DFT results

cinnabar-type HgSe, S-for-Se substitution, 1-in-12 replacement / optB88-vdW / theoretical widest gap near the Fermi level: 0.308 eV / theoretical gap between filled and empty levels: 0.308 eV [lab value: undoped HgSe (F-43m): band gap = 0.0 eV (zero-gap material)]
GaBPAs (R3m), Sn substituting for Ga, under -1.2% of biaxial strain in the (0001) plane (on the ordered crystal's own axes), 1 in 7 / LDA / theoretical widest gap near the Fermi level: 0.213 eV / theoretical gap between filled and empty levels: 0.000 eV
Li7TaO6 (R3), Al-for-Li substitution (site 1 of 3), 1-in-14 replacement / HSE / theoretical widest gap near the Fermi level: 4.144 eV / theoretical gap between filled and empty levels: 0.000 eV / net spin moment of the cell: 2 μB / largest spin moment on one atom: 1.285 μB
BiIn3Te6, neutral Te-site vacancy (site 4 of 6) in a sheet, cell size N_atoms = 40 / HISS / theoretical widest gap near the Fermi level: 0.377 eV / theoretical gap between filled and empty levels: 0.377 eV
SrTiO3 (Imma), N-for-O substitution (5-fold site), 16.7% N doping / mTASK / theoretical widest gap near the Fermi level: 0.802 eV / theoretical gap between filled and empty levels: 0.000 eV [lab value: undoped SrTiO3 (Pm-3m): band gap = 3.2 eV (298 K)]
BaYAgS2Se (Cmcm), neutral Ba interstitial, cell size N_atoms = 36 / rVV10 / theoretical widest gap near the Fermi level: 1.341 eV / theoretical gap between filled and empty levels: 0.000 eV
Pb3SnS2Se2 (Pmm2), As-for-Se substitution (next to 6 Pb), 1-in-8 replacement / HSE / theoretical widest gap near the Fermi level: 0.240 eV / theoretical gap between filled and empty levels: 0.000 eV
stannite-type Cu2HgSnSe4, Nb-for-Sn substitution, 1-in-4 replacement / HSE / theoretical widest gap near the Fermi level: 0.463 eV [lab value: undoped Cu2HgSnSe4 (tetragonal, I-42m): band gap = 0.17 eV]
Mo4Se3Te5 (Pm) / rev-vdW-DF2 / theoretical widest gap near the Fermi level: 0.718 eV / theoretical gap between filled and empty levels: 0.718 eV
Ga5Al3Te3Se5 (P3m1), Bi substituting for Se (site 5 of 5), 1 in 15 / HSE06+D3(BJ) / theoretical widest gap near the Fermi level: 0.410 eV / theoretical gap between filled and empty levels: 0.000 eV
KF (Pm-3m), O-for-F substitution, 1-in-16 replacement / ωB97X / theoretical widest gap near the Fermi level: 5.225 eV / theoretical gap between filled and empty levels: 4.550 eV / net spin moment of the cell: 1 μB / largest spin moment on one atom: 0.772 μB [lab value: undoped KF (Fm-3m): band gap = 10.9 eV]
Cu2CrGaO4 (C2/m), Zn-for-Cu substitution, 1-in-8 replacement / r²SCAN / theoretical widest gap near the Fermi level: 1.065 eV / theoretical gap between filled and empty levels: 0.072 eV [lab value: CuGa0.5Cr0.5O2 (alloy, rhombohedral delafossite, R-3m): band gap = 2.79 eV (film, 300 K, UV-Vis transmittance)]
Ga2Al3N5 (C2/m), O-for-N substitution (site 2 of 3), 1-in-20 replacement / mBJ / theoretical widest gap near the Fermi level: 3.720 eV / theoretical gap between filled and empty levels: 0.000 eV [lab value: Ga2Al3N5 (alloy, P63mc): band gap = 5.0 eV (film, 10 K, band-edge photoluminescence peak)]
montebrasite (LiHAlPO5) / optB86b-vdW / theoretical widest gap near the Fermi level: 6.047 eV / theoretical gap between filled and empty levels: 6.047 eV
PtGeS2Se (C2/m), neutral S-site vacancy (2-fold site), cell size N_atoms = 30 / HSE03 (remark: doubtful) / theoretical widest gap near the Fermi level: 0.721 eV
Mg2ZnSSe2 (Cmc2_1), Hg-for-Zn substitution, 1-in-8 replacement / DD-PBE0 / theoretical widest gap near the Fermi level: 3.811 eV / theoretical gap between filled and empty levels: 3.811 eV
Rb3KCu2P2 (Pm), neutral Rb-site vacancy (site 2 of 3), cell size N_atoms = 32 / HSE / theoretical widest gap near the Fermi level: 1.506 eV / largest spin moment on one atom: 0.072 μB
KAuO2 (Cmcm), neutral Li interstitial, 48-atom cell / HSE / theoretical widest gap near the Fermi level: 2.487 eV / theoretical gap between filled and empty levels: 0.096 eV / net spin moment of the cell: 1 μB / largest spin moment on one atom: 0.127 μB
Ga4NAs2Sb (I-4), C-for-N substitution, 1-in-4 replacement / HSE / theoretical widest gap near the Fermi level: 0.312 eV / theoretical gap between filled and empty levels: 0.000 eV
Y2Sc3In2N7 (R3m), As-for-N substitution (site 3 of 7), 1-in-21 replacement / DSH / theoretical widest gap near the Fermi level: 1.316 eV / theoretical gap between filled and empty levels: 1.316 eV
PdTe2O5 (C2/c) / TASK / theoretical widest gap near the Fermi level: 1.369 eV / theoretical gap between filled and empty levels: 1.369 eV
ZnS (P3m1), Ge-for-Zn substitution (site 1 of 8), 1-in-24 replacement / optB88-vdW / theoretical widest gap near the Fermi level: 1.284 eV / theoretical gap between filled and empty levels: 1.284 eV [lab value: undoped ZnS (phase not stated): band gap = 3.66 eV (direct, bulk)]
Cd3HgSe4 (Pm), In-for-Cd substitution (site 1 of 3), 1-in-12 replacement / HSE / theoretical widest gap near the Fermi level: 0.851 eV / theoretical gap between filled and empty levels: 0.000 eV
Zn3Mo2O9 (P2_1/m) / LAK / theoretical widest gap near the Fermi level: 3.310 eV / theoretical gap between filled and empty levels: 3.310 eV